- Ru3Ga [P63/mmc]: GGA-PBE (remark: doubtful: the average over energy may be far from the value at the Fermi level itself, and can even change the other way) electronic DOS in a window of about ±0.2 eV centered on the Fermi energy 1.368 states/eV per atom
- vanadium(IV) selenide (VSe₂), sheet: GGA-PBEsol WF 5.07 eV
- FeCo₃ [P-3m1, #164], lattice fixed to that of Co₃Al: GGA-PBE ρ_0λ averaged over transport directions 7.470 10⁻¹⁶ Ω m², in-plane ρλ product 6.881 10⁻¹⁶ Ω m², ρλ along the c-axis 9.013 10⁻¹⁶ Ω m²
- CoFeB₂ [I-4m2, #119]: LDA electronic DOS in a window of about ±0.2 eV centered on the Fermi energy 0.585 states/eV per atom, DOS spin polarization near E_F -42.80 %, maximum atom-resolved spin moment 1.391 Bohr magnetons
- HgAc₄CuGe₂ [R-3m, #166]: PET-OMat-S (machine-learned potential) atomic volume 29.9 Å³ per atom
- LuN [Fm-3m]: GGA-PBEsol atomic volume 13.1 Å³ per atom [observed: volume 13.53 Å³/atom (diffraction)]
- AgAsO2 [C2], +1.5% uniaxial strain along [001], other dimensions held: HSE06@PBE calculated minimum direct energy gap 3.895 eV
- Cs3TaNb2O9 [Cmmm]: LDA (remark: doubtful: it includes the strain energy of another functional's geometry) E_f -2.83 eV atom⁻¹
- alpha-quartz germanium(IV) oxide, under biaxial strain of +3% in the (0001) plane: LAK (remark: doubtful) harmonic mean of the directional hole effective masses 3.791 m₀
- tetragonal LaVO4 [I41/amd], +3% biaxial strain in the (100) plane, other dimensions held: r²SCAN (remark: doubtful) harmonic mean of the directional hole effective masses 1.599 m₀
- Ge₃Si [R3m, #160], under biaxial strain of -3% in the (10-10) plane: GFN1-xTB (tight binding) calculated band-gap energy 0.00 eV
- MnCdAgF₆ [C2/c, #15]: PBE+U unit-cell edge length a 5.812 Å, b-axis length 9.794 Å, lattice constant c 9.400 Å, lattice angle β of the conventional cell 92.10 degrees
- Ga₄AsSb₂P [Pm, #6]: PET-OMat-S (machine-learned potential) atomic volume 26.1 Å³ per atom
- InAl₃N₄ [I4/mmm, #139], +2.4% uniaxial strain parallel to [001]: r²SCAN (remark: doubtful) harmonic mean of the directional hole effective masses 0.459 m₀
- alpha-PbO2-type tin(IV) oxide: r²SCAN mass density 7.032 g cm⁻³, mean distance to the closest neighbouring atom 2.035 Å, unit-cell edge length a 4.732 Å, b-axis length 5.743 Å, lattice constant c 5.238 Å, avg. NN distance at the Sn site (6 neighbors) 2.069 Å [observed: a = 4.714, b = 5.727, c = 5.214 Å (powder, X-ray diffraction, on the paper's own axes); SnO2 (P42/mnm): density 6.99 g/cm³]
- CoRuSi₂ [P4/mmm, #123], at p = 12 GPa: MACE-MPA-0 (machine-learned potential) atomic volume 11.2 Å³ per atom
- Pb6C5Ge [P3m1]: rev-vdW-DF2 atomic volume 20.9 Å³ per atom
- BiIn₄Ag₃ [Pm, #6]: PBE+D3(BJ) calculated band-gap energy 0.00 eV
- Hf2Ti3Mo3N8 [Pm]: GGA-PBE atomic volume 10.5 Å³ per atom
- Mn2SnS4 [Cmmm], +2.4% biaxial strain in the (001) plane: GGA-PBEsol unit-cell edge length a 7.310 Å, b-axis length 10.45 Å, lattice constant c 3.566 Å, mass density 4.349 g cm⁻³, mean distance to the closest neighbouring atom 2.551 Å, shortest bond length from S to its first coordination sphere 2.547 Å [observed: Mn2SnS4 (Cmmm): a = 7.407, b = 10.475, c = 3.667 Å (single crystal, single-crystal and powder X-ray diffraction, on the paper's own axes); unstrained Mn2SnS4 (tetragonal): density 4.15 g/cm³ (calculated from X-ray cell)]
- Cu₂Au₂NaP₄ [P-3m1, #164]: GGA-PBEsol (remark: doubtful) electronic DOS in a window of about ±0.2 eV centered on the Fermi energy 0.395 states/eV per atom
- 1T-tantalum disulphide [P-3m1, #164]: PBE+D3(BJ) elastic constant C13 12.73 GPa, elastic constant C33 62.92 GPa, elastic constant C44 22.01 GPa
- Mg2SnPBr3 [P4/mmm]: GGA-PBEsol atomic volume 25.1 Å³ per atom
- GaInPAs [Cm, #8]: GGA-PBE atomic volume 25.0 Å³ per atom
- indium(II) sulfide (InS) [P6₃/mmc, #194], initial space group P63/mmc: PBE+D3(BJ) atomic volume 26.4 Å³ per atom [observed: InS (Pnnm): volume 23.29 Å³/atom (diffraction)]
- FeMnP [P4/nmm, #129]: GGA-PBE atomic volume 11.8 Å³ per atom
- Tl₂PbGeTe₂, sheet, uniaxial strain ε_xx = -2.4%, x ∥ shortest lattice vector: GGA-PBEsol mean distance to the closest neighbouring atom 2.777 Å, distance between the outermost atomic planes 9.258 Å, shortest bond length from Tl to its first coordination sphere 2.651 Å, longest Tl bond length in the first coordination shell 2.904 Å, resulting in-plane strain in the transverse direction 0.700 %
- K2NaGaAs2 [Ibam]: GGA-PBEsol longest Na bond length in the first coordination shell 3.448 Å
- LiBiZrTiO6 [Cm]: PBE0 calculated band-gap energy 5.14 eV
- rock-salt stannous sulfide [Fm-3m, #225]: rVV10 modulus of rigidity (Hill average) 30.99 GPa, aggregate Young's modulus Y (VRH) 78.37 GPa, relative total energy (Pnma phase taken as zero) 31.14 meV per atom [observed: SnS (Pnma): shear modulus 23.1 GPa (at room temperature, from the speeds of sound, on a sintered polycrystal), Young's modulus 39.6 GPa (ultrasonic pulse echo)]
- β-niobium subnitride [P-31m, #162], -3.6% (0001) biaxial strain, out-of-plane dimension fixed: LDA strain energy 75.86 meV per atom, average in-plane normal stress (+ tensile, − compressive) -27.91 GPa
- SnAl [P-6m2, #187], uniaxially strained by -4.5% along [0001], zero transverse strain: LDA electronic DOS in a window of about ±0.2 eV centered on the Fermi energy 0.352 states/eV per atom, uniaxial stress σ (positive in tension) -6.584 GPa